Simulation summary

[GLLB-SC] tetragonal SrHfO3 [I4/mcm], +3% biaxial strain in the (001) plane: computed E_g^dir = 7.044 eV [measured: SrHfO3 (Pnma): band gap 6.1 eV (film, spectroscopic ellipsometry)]
[PBEsol] Rh₂Ta₅ [I4/mmm, tetragonal]: min. optical phonon freq. at Γ (imag. as negative) = 63.62 cm⁻¹
[HSE06+D3] Ar [Pm3̄n, cubic], P = 3 GPa: cell parameter a = 6.180 Å, density = 2.249 g/cm^3, mean nearest-neighbor separation = 3.181 Å, minimum first-shell distance around Ar = 3.090 Å, d_max from Ar to its first coordination shell = 3.784 Å, change in cell volume = -34.83 % [measured: Ar (solid, Fm-3m) at ambient pressure: density 1.8 g/cm³ (solid argon)]
[PBEsol] AgLiPd₂Zr₂ [Amm2, orthorhombic]: N(E) within ~0.2 eV of E_F = 0.571 states/eV per atom
[HISS] CHf₂NTa [R3m, rhombohedral]: computed electronic band gap = 0.00 eV
[HSE06] Cu₃Ni₃Sn₂ [Fmmm, orthorhombic], (100) biaxial strain, ε = +1.5% (remark: doubtful): strain energy = 0.120 meV/atom
[HSE06] TaRu [P4/nmm], on the lattice of VRu: N(E) within ~0.2 eV of E_F = 0.433 states/eV per atom, Fermi-surface average of v_F = 6.415 10⁵ m/s
[LDA] P₂SSe₂ [C2/m, monoclinic] (remark: doubtful: it relaxed to a cell whose proportions differ from the given one's by over 8%; without LO-TO splitting): ω_max(Γ) = 411 cm⁻¹
[SevenNet-l3i5 (machine-learned potential)] Cd2ZrO4 [Pbam]: atomic volume = 13.6 Å^3/atom
[PET-OMat-S+D3(BJ) (machine-learned potential)] CdMg₂S₂Se [R3m, rhombohedral]: atomic volume = 24.3 Å^3/atom
[r²SCAN] Bi₂MgSr₂ [Cmc2₁, orthorhombic]: min. optical phonon freq. at Γ (imag. as negative) = 46.56 cm⁻¹, mean phonon thermal conductivity κ_ph at a temperature of 300 K = 1.500 W/m·K, isotopically pure lattice thermal conductivity κ_pure at 300 K, averaged over x, y and z = 1.506 W/m·K
[HSE06+BSE] BaMgAg2V2O8 [P-3], +2.25% uniaxial strain along [1-100]: binding energy of the first direct exciton = 0.948 eV, optical gap (lowest bright exciton) = 3.737 eV, refractive index at 589 nm including excitonic effects = 2.164